Computed values

## Ta-Pt-Al compound TaPt6Al in P4/mmm, #123
DFT-PBEsol results
DOS within ~0.4 eV of EF: 0.308 states/eV per atom

## Pt-Zn compound PtZn in Pmmn, #59
DFT-HSE06 results
cell volume per atom: 15 Å³/atom
experiment: PtZn (P4/mmm): volume = 14.40 Å³/atom (diffraction)

## Ni2B (dinickel boride) in Fm-3m, #225, neutral B vacancy defect, 24-atom cell, B-rich
DFT-PBEsol results
ΔEf: 2.6 eV

## W3Cr2 in P4/mmm
PET-OMat-S (machine-learned potential) results
GH: 122.4 GPa
Young's modulus E in the Hill approximation: 319.3 GPa
second-order elastic constant C11: 465.7 GPa
second-order elastic constant C12: 169.1 GPa
second-order elastic constant C13: 176.2 GPa
second-order elastic constant C33: 469.4 GPa

## wurtzite gallium monoarsenide, Li substituting for Ga, 1 in 18
DFT-r2SCAN results
lattice parameter along the a axis: 3.983 Å
unit-cell parameter c: 6.613 Å
mean dopant-site bond length (CN = 4): 2.463 Å
relative change in mean atomic volume: -0.102 %

## Cd3PbS4 (cadmium lead sulfide) in Pm-3m, #221
SCAN+rVV10 results
cell volume per atom: 22 Å³/atom

## Sc-Hf-Pd-Pt compound ScHfPd4Pt2 in P-4m2, #115
r2SCAN+rVV10 results
DOS within ~0.4 eV of EF: 0.476 states/eV per atom

## Nb-Mo-Sn compound Nb6MoSn in Pm-3, #200, Pb substituting for Sn, 1 in 4
r2SCAN+SOC results
DOS within ~0.4 eV of EF: 0.695 states/eV per atom